First-principles data

| Crystal | Symmetry | System | Functional | Theoretical VBM–CBM gap [eV] | measured |
|---|---|---|---|---|---|
| tetragonal SrRhAuGa2 | P4/nmm | - | rev-vdW-DF2 | 0.00 | - |
| monoclinic ordered HfTe0.5Se3.5 | Pm | - | hybrid DFT (HSE06) | 0.00 | - |
| tetragonal Nb5Se4 | I4/m | (110)-oriented surface, film thickness 20.9 Å | hybrid DFT (HSE06) | 0.00 | bulk Nb5Se4 (I4/m): band gap 0 eV (a metal, no gap) |
| ZnBi2F12 | P-1 | sheet, 2 layers | HSE06+D3(BJ) | 4.42 | - |
| cubic YbHg | Pm-3m | - | hybrid DFT (HSE06) | 0.00 | - |
| SrNi4Sn2 | - | film with its surfaces parallel to the (101) planes, thickness of about 8 Å, with substitution of the outermost Ni by Pd | hybrid DFT (HSE06) | 0.00 | - |
| monoclinic Hf2ZrTiTe8 | C2/m | 2D form, 2-layer slab | r²SCAN+rVV10 | 0.00 | - |
| hexagonal UPtGa | P-62m | - | hybrid DFT (HSE06) | 0.00 | band gap 0 eV (ZrNiAl type, a metal, no gap) |
| tetragonal NbRu3Co2Al4 | P4mm | (110)-oriented surface, film thickness 4.2 Å | hybrid DFT (HSE06) | 0.00 | - |
| orthorhombic BaYAgSe3 | Cmcm | (110)-oriented surface, film thickness 12.1 Å | vdW-DF3-opt2 | 1.56 | - |
| MnFeGe | Pmmn | (010) surface, 3.8 Å film | HSE12s | 0.00 | - |
| monoclinic AgPb2ClBr4 | C2/m | (100)-oriented surface, film thickness 11.9 Å | DFT (PBEsol) | 1.91 | - |
| rhombohedral YNi2Ga | R-3m | (11-20)-oriented surface, film thickness 12.3 Å | r²SCAN-L | 0.00 | - |
| rhombohedral Pt3Ni | R-3m | (11-20)-oriented surface, film thickness 5.4 Å | DFT (PBEsol) | 0.00 | - |
| rhombohedral RuCo6 | R-3 | (10-11)-oriented surface, film thickness 4.1 Å | DFT (PBEsol) | 0.00 | - |
| Hf4Se | - | film with its surfaces parallel to the (100) planes, thickness of about 8 Å, with substitution of the outermost Hf by Ti | HSE12s | 0.00 | - |